DFT results

Compound & Symmetry & Case & Theory & Remark & Result & measured \\
\hline
MoRu$_6$ & - & thin film exposing the (001) face, approx. thickness: 12 Å, orientation: {210} (parent cubic basis) & HISS & - & vacuum work function 4.21 eV & - \\
AuGaTe$_2$ & I$\bar{4}$2d & - & WC & - & calculated band gap 0.00 eV & - \\
C$_3$HfTaV(100) slab & I4mm & 9.4 Å thin film & mBEEF & doubtful: it includes the strain energy of another functional's geometry & specific surface energy 2.98 J m⁻² & - \\
BeP$_2$ (beryllium diphosphide) & P2$_1$/c & (001) surface plane, 10.3 Å thin film & DFT-r2SCAN & - & E$_{vac}$ − E$_{CBM}$ 4.97 eV & - \\
MgNiSc(001) slab & Cmcm & 3.8 Å thin film & mBEEF & doubtful: it includes the strain energy of another functional's geometry & specific surface energy 1.30 J m⁻² & - \\
AsCa$_2$I & R$\bar{3}$m & - & r2SCAN+rVV10 & - & mean atomic volume 30.4 Å^3/atom & volume 31.10 Å³/atom (diffraction) \\
ScCoSn4 & Fmmm & Fe substituting for Co, 1 in 4 & DFT-PBEsol & - & density of states N(E) averaged over approximately E$_F$ ± 0.4 eV 0.568 states/eV per atom; electron spin polarization in an energy window around E$_F$ -1.94 %; total magnetization of the cell 0.267 Bohr magnetons; largest atomic spin magnetic moment 0.442 Bohr magnetons & - \\
N$_4$Nb$_2$TaV & P3m1 & neutral Nb vacancy (Vac$_{Nb}$) (site 2 of 2), 32-atom cell, chemical potentials of the pure elements & DFT-HSE06 & doubtful: it includes the strain energy of another functional's geometry & defect formation energy 4.71 eV & - \\
SrCu2O3 & Pmmn & Br substituting for O (6-fold site), 1 in 24 & SOGGA & doubtful: it includes the strain energy of another functional's geometry & substitution energy E$_{sub}$ 3.23 eV & - \\
Ge$_3$Si$_7$Sn$_4$ & P1 & neutral Ge vacancy (VGe) (next to 3 Si and 1 Sn), 28-atom cell, chemical potentials of the pure elements & WC & doubtful: it includes the strain energy of another functional's geometry & defect formation energy 0.72 eV & - \\
ScTe (scandium monotelluride) & P6$_3$/mmc & - & optB88-vdW & - & density of states N(E) averaged over approximately E$_F$ ± 0.4 eV 0.708 states/eV per atom & - \\
BaSiF$_6$ (barium fluorosilicate) & Fm$\bar{3}$m & (001) surface plane, 12.8 Å thin film & TASK & - & valence band maximum below the vacuum level 8.71 eV & - \\